Compound & Symmetry & expt. & Theory & Result \\
\hline
Sb2Se2S & No. 11 & Sb2Se2S (alloy, Pnma): band gap 1.25 eV (nanostructure, optical absorption) & HSE06 & computed least direct gap 1.15 eV \\
CaCdTi2O6 & No. 146 & - & r2SCAN & highest vibration at Γ, without the longitudinal shift 812 cm⁻¹; strongest Raman line between 120 and 400 cm⁻¹ 265 cm⁻¹; scattering efficiency of the strongest Raman line between 120 and 400 cm⁻¹ 1887.1 10⁻⁹ per cm and steradian; scattering efficiency of all the Raman lines between 120 and 400 cm⁻¹, longitudinal ones aside 4525.4 10⁻⁹ per cm and steradian; share of the strongest Raman line between 120 and 400 cm⁻¹ in the spectrum's area 29 % \\